First-principles data

In5N4As (Imm2) by PBEsol => electronic DOS in a window of about ±0.2 eV centered on the Fermi energy 0.099 states/eV per atom
rhombohedral Zn2SSe (R3m) by r2SCAN => cell volume per atom 21 Å³/atom
tetragonal SrPbNb2O6 (P4/mmm) by optB88-vdW => electronic DOS in a window of about ±0.2 eV centered on the Fermi energy 0.311 states/eV per atom
MgWO4 (I41/amd) by PBEsol => electron effective mass 1.62 m₀
Mg2Zn2SeTe3 (Fmm2) by r2SCAN => maximum first-shell bond length around zinc 2.680 Å
güggenite (MgCu2O3), (001) in-plane biaxial strain of -1.5% by CHGNet 0.3.0 (machine-learned potential) => cell volume per atom 10 Å³/atom; vs experiment: unstrained MgCu2O3 (Pmmn): volume = 9.94 Å³/atom (diffraction)
ZB gallium arsenide, (110) in-plane biaxial strain of +0.75% by bond-order (force field) (remark: without LO-TO splitting) => ω_max(Γ) 302 1/cm; vs experiment: unstrained GaAs (F-43m): highest zone-centre phonon = 268.2 cm⁻¹ (far-infrared ellipsometry)
stannite copper manganese tin sulfide (I-42m), (100) in-plane biaxial strain of +1.5% by PBE => cell volume per atom 21 Å³/atom
rhombohedral Ag3Cu3Sn2 (R3m) by SevenNet-l3i5 (machine-learned potential) => cell volume per atom 17 Å³/atom
BiSb3Se4Te2 (Pm), -3% biaxial strain in the (001) plane by PBE+D3 => cell volume per atom 29 Å³/atom
cubic WNi2Al (Fm-3m) by LDA => minimum optical phonon frequency ω_min at the Γ point (imaginary modes negative) 155.9 1/cm
tetragonal YCd4BiO4 (P4/mmm) by SevenNet-l3i5 (machine-learned potential) => minimum optical phonon frequency ω_min at the Γ point (imaginary modes negative) 23.34 1/cm
trigonal ScGaAlN3 (P3m1), sheared by +3.6% between the [1-100] and [11-20] axes by GLLB-SC => calculated band gap 2.8 eV
orthorhombic P2Se5 (phosphorus pentaselenide) (Fdd2) by MACE-MPA-0 (machine-learned potential) => minimum optical phonon frequency ω_min at the Γ point (imaginary modes negative) -25.09 1/cm
cubic CaSrTi2O6 (Fm-3m) by LDA => bulk modulus K 203 GPa
orthorhombic NbW3C2N2 (Pmm2), (001) in-plane biaxial strain of -1% by PBEsol => calculated band gap 0.0 eV